DFT results

formula  symmetry  system  experiment  method  result
Ba6Co5NbO17  P-42m  -  -  r²SCAN+U  volumetric mass density 6.27 g cm⁻³; E_hull (compound itself excluded from the hull) 52 meV atom⁻¹; electronic DOS g(EF) 0.04 per eV per atom
LiAlSe2  Cmmm  -  LiAlSe2 (Pna21): band gap = 3.6 eV (powder, optical band gap)  HSE06  calculated smallest valence-to-conduction band separation at the same k-point 3.25 eV
Fe2Ga  P63/mmc  -  -  GGA-PBE  magnetization M 1.46 μB/atom
CuFeF4  C2/m  -  -  r²SCAN+U  volume per atom 11.8 Å3/atom
MgFeMo2O8  C2/m  -  -  r²SCAN+U  volume per atom 13.6 Å3/atom
IrSbS  P21/c  without spin polarization  -  r²SCAN  bulk modulus 148 GPa
Li4Mg2P2Te  P3m1  -  -  r²SCANh  formation enthalpy -0.98 eV per atom
BiCuOS  P4/nmm  -  band gap = 1.1 eV (tetragonal ZrCuSiAs type, powder, 300 K, UV-Vis diffuse reflectance)  r²SCANh  calculated smallest valence-to-conduction band separation at the same k-point 1.49 eV; volumetric mass density 8.34 g cm⁻³; E_hull (compound itself excluded from the hull) -38 meV atom⁻¹
Mn2Pt  Pnma  -  -  r²SCAN  volume per atom 14.7 Å3/atom
LiMgIn2P3  I-4m2  -  -  r²SCAN  calculated E_gap 1.36 eV
spinel LiCo2O4  -  -  -  r²SCAN  smallest principal value of the plasma frequency tensor 1.28 eV; largest principal plasma frequency 1.28 eV; square root of the Fermi-surface average of v_F² 0.92 10⁵ m/s; ρλ 30.4 10⁻¹⁶ Ω m²; resistivity × electron MFP, best axis 30.4 10⁻¹⁶ Ω m²; ρλ along the worst axis 30.4 10⁻¹⁶ Ω m²
Mg4Rh7P6  Im-3m  -  -  r²SCAN  magnetization M 0.00 μB/atom
C6H4O4S2  P1  -  -  r²SCAN+D4  formation enthalpy -0.47 eV per atom
TlTaTe3  P63/mmc  -  -  r²SCAN  magnetization M 0.00 μB/atom
Gd3Al2  P42/mnm  -  Gd3Al2 (phase not stated): density = 6.549 g/cm³ (X-ray density)  r²SCAN  volumetric mass density 6.58 g cm⁻³; E_hull (compound itself excluded from the hull) -45 meV atom⁻¹; energy of cohesion 4.26 eV per atom; electronic DOS g(EF) 0.52 per eV per atom
K3H(BH4)2  P-3m1  -  -  r²SCAN+rVV10  magnetization M 0.00 μB/atom